Simulation summary

compound; space group; case; measured; theory; remark; result
C8H10N2; P21/c; -; -; optB88-vdW; -; theoretical band-gap energy 6.17 eV
SiTe2; No. 14; -; SiTe2 (phase not stated): density 4.39 g/cm³; DFT (r2SCAN); -; "ρ 4.591 g/cm^3; mean nearest-neighbour distance 2.531 angstrom; a-axis length 8.660 angstrom; unit-cell parameter b 8.953 angstrom; length of lattice vector c 16.32 angstrom; β (conventional cell) 103.7 degrees"
Hf3Pt intermetallic; No. 223; -; -; DFT-PBEsol; -; mean density of states in a window of roughly ±0.2 eV centred on E_F 1.087 states/eV per atom
Pb3O4 (lead oxide); No. 55; at p = 6 GPa; Pb3O4 (P42/mbc) at ambient pressure: volume 18.20 Å³/atom (293 K, diffraction); hybrid DFT (HSE06); -; volume 15.5 Å^3/atom
Ca2CuF8 (calcium copper fluoride); No. 12; +3% equibiaxial strain in (010); -; DFT-PBEsol; -; magnetic moment per atom 0.09 μB per atom
AlInB8P6Sb4; Pm; +2% uniaxial strain along [010], other dimensions held; -; hybrid DFT (HSE06); -; "theoretical direct band gap 0.969 eV; strain energy per atom 4.482 meV atom⁻¹; uniaxial stress (tension positive) 4.406 GPa"
In3GaAs4; I4/mmm; -0.8% biaxial strain in the (001) plane; -; PET-OMat-S (machine-learned potential); -; volume 22.6 Å^3/atom
CoPd2Zn; P4mm; -; -; DFT-PBEsol; -; volume 13.2 Å^3/atom
Sr2Pd4As3Pb; No. 115; -0.75% equibiaxial strain in (110); -; MS-B86bl; doubtful; strain energy per atom 0.777 meV atom⁻¹
ZnGaAlS4 (zinc gallium aluminum sulfide); No. 82; at p = 0.5 GPa; -; optB88-vdW; -; m_e* 0.26 m_e
SrMg2InGe; I4mm; -; -; DFT-PBEsol; -; ΔE_f -0.41 eV per atom
hanawaltite (Hg7O3Cl2); -; -2% equibiaxial strain in (001); -; hybrid DFT (HSE06); -; theoretical band-gap energy 1.96 eV
CdRb2GeSe4; No. 82; -; -; PET-MAD-S 1.6 (machine-learned potential); -; K_0 24 GPa
HgCd2BeMg2S6; No. 6; -; -; DFT-PBEsol; -; ΔE_f -0.84 eV per atom
Hf2IrAl5; C2/m; on the lattice of Ti2IrAl5; -; HSE03; -; mean density of states in a window of roughly ±0.2 eV centred on E_F 0.329 states/eV per atom
TiCuNS; No. 166; -; -; PET-OMat-S (machine-learned potential); -; ΔE_f -0.85 eV per atom
TiMo2 intermetallic; No. 194; -; -; PET-OMat-S (machine-learned potential); -; lowest optical-branch frequency at the BZ center (negative for an imaginary mode) 103.1 cm-1
Nb4GaC2P; P-6m2; at 4.5 GPa; -; DFT (r2SCAN); -; volume strain ε_V -2.120 %
NbTl2O3F; No. 107; -1% uniaxial strain parallel to [100]; -; DFT (r2SCAN); doubtful; hole effective mass (harmonic mean over directions) 1.673 m_e
InSb; Cmcm; at 4 GPa; -; hybrid DFT (HSE06); -; mean density of states in a window of roughly ±0.4 eV centred on E_F 0.277 states/eV per atom
ZnMoO4 (zinc molybdenum oxide); No. 88; -; ZnMoO4 (P2/c): highest zone-centre phonon 878 cm⁻¹ (powder, FT-Raman); vdW-DF-cx; without LO-TO splitting; ω_max(Γ) 834 cm-1
SnReSe4; C2/m; -; -; DFT-PBEsol; -; "mean density of states in a window of roughly ±0.2 eV centred on E_F 0.672 states/eV per atom; spin polarisation in the vicinity of the Fermi level 36.98 %; highest spin moment of any atom 1.212 μ_B"
Li2ReI6 (lithium rhenium iodide); No. 162; -; -; rVV10; "not the ground state; without LO-TO splitting"; ω_max(Γ) 230 cm-1
CrIr7 intermetallic; No. 225; +1.5% equibiaxial strain in (111); -; DFT (LDA); doubtful; "MAE (positive for easy axis) -0.011 meV atom⁻¹; K_u -0.128 MJ/m³; M_orb for the most magnetic atomic species 0.053 μ_B; strain energy per atom 15.90 meV atom⁻¹; mean biaxial stress (tension positive) 11.83 GPa"
Ti2HgBr4 (titanium mercury bromide); No. 12; -; -; HSE12s; -; theoretical band-gap energy 0.54 eV
Sr2PtNi3; R-3m; -; -; DFT (r2SCAN); -; "C33 154.0 GPa; C44 37.76 GPa; Poisson's ratio (Voigt–Reuss–Hill average) 0.327; v_L (polycrystal) 4.118 km s⁻¹; polycrystalline transverse sound velocity 2.089 km s⁻¹; Debye temperature from elastic constants 268.8 K"
2H-CuGaO2; P63/mmc; +1% uniaxial strain along [0001]; unstrained CuGaO2 (phase not stated): optical gap 3.6 eV (direct absorption edge, at F and L points); LDA (VWN); -; theoretical band-gap energy 0.92 eV
SrCdF4 (strontium cadmium fluoride); No. 63; -; -; DFT (r2SCAN); doubtful; hole effective mass (harmonic mean over directions) 2.682 m_e
Ca2Ni2O5 (calcium nickel oxide); No. 123; +2.4% equibiaxial strain in (110); -; AM05; -; theoretical band-gap energy 0.00 eV
Ir2Bi5O12 (iridium bismuth oxide); No. 12; -; -; DFT (r2SCAN); -; "shortest O–neighbor distance in the first coordination shell 1.978 angstrom; distance from O to its farthest first-shell neighbor 2.450 angstrom"
HgZnCuBTe4; No. 82; -; -; TASK; -; theoretical direct band gap 0.800 eV
Al5InSbAs5; No. 156; -; -; TASK; -; "optical absorption threshold at 10 per micron 3.511 eV; reflectivity R(λ = 589 nm) 24.13 %; real part of the complex refractive index at 589 nm 2.931; Im(ñ) at 589 nm 0.012; real part of the complex refractive index at 193 nm 2.013; Im(ñ) at 193 nm 2.688"